Simulation summary

Ag2SrNaP2 (#164) / r2SCAN / volume: 22.1 Å3/atom
Mg5Ga3 (P-31m) / r2SCAN / volume: 21.3 Å3/atom
Ca3AsCl3 (Pm-3m) / r2SCAN / volume: 27.1 Å3/atom
Ni2Si3P5 (#44) / r2SCAN / volume: 17.0 Å3/atom
CaLiAs (#194) / r2SCAN+rVV10 / volume: 20.4 Å3/atom
CdCu2Zr (#225) / r2SCAN / volume: 16.0 Å3/atom
rubidium metazirconate (#63) / r2SCAN+rVV10 / volume: 19.2 Å3/atom
Al4Zn4YP8 (#164) / r2SCAN / volume: 19.9 Å3/atom
AuKS (#63) / r2SCAN / volume: 27.6 Å3/atom [experiment: volume 26.89 Å³/atom (diffraction)]
vanadia (#62) / r2SCAN+rVV10 / volume: 10.2 Å3/atom [experiment: V2O5 (Pmmn): volume 12.80 Å³/atom (292 K, diffraction)]
SnSrGeSe3S (#40) / r2SCAN / volume: 27.9 Å3/atom
ordered Ga0.5Al0.5ICl (#42) / r2SCAN+D4 / volume: 35.0 Å3/atom
In3Mg3N2 (#164) / r2SCAN / volume: 17.7 Å3/atom
KSi4Se10H3 (#2) / r2SCAN+rVV10 / volume: 25.3 Å3/atom
OsCs2O4F2 (#36) / r2SCAN / volume: 19.6 Å3/atom
AlLuC (#63) / r2SCAN+rVV10 / volume: 15.2 Å3/atom
HgAs2 (#194) / HSE06+D3 / volume: 25.2 Å3/atom
PdLa2Sb2 (#187) / r2SCAN+rVV10 / volume: 29.6 Å3/atom
InSbSe2 (#160) / r2SCAN / volume: 29.1 Å3/atom
Zn2CaAs2 (#164) / r2SCAN / volume: 20.8 Å3/atom [experiment: volume 21.03 Å³/atom (diffraction)]
ReBiCs2O6 (#15) / r2SCAN / volume: 23.1 Å3/atom
Mg2BaF6 (#225) / HSE06 / volume: 14.0 Å3/atom
AcBr2F (P63/mmc) / r2SCAN+rVV10 / volume: 28.8 Å3/atom
AuKCs (#62) / LDA / volume: 37.2 Å3/atom
Re3Ti3Si2P (#189) / PBE / volume: 14.3 Å3/atom
Hf8Ca3Li2N12 (#166) / r2SCAN+rVV10 / volume: 11.8 Å3/atom
Tl2YO (#129) / r2SCAN+rVV10 / volume: 21.7 Å3/atom
Cu2LaTl3Se4 (#12) / r2SCAN+rVV10 / volume: 27.0 Å3/atom
V2Te4O13 (#14) / r2SCAN+D4 / volume: 14.8 Å3/atom
HgCuSBr (#31) / r2SCAN+D4 / volume: 24.5 Å3/atom [experiment: HgCuSBr (Pbam): volume 23.72 Å³/atom (diffraction)]
Nb3Ba2RbO10 (#63) / r2SCAN / volume: 15.5 Å3/atom
Bi3LaCaBa2 (#198) / r2SCAN / volume: 38.9 Å3/atom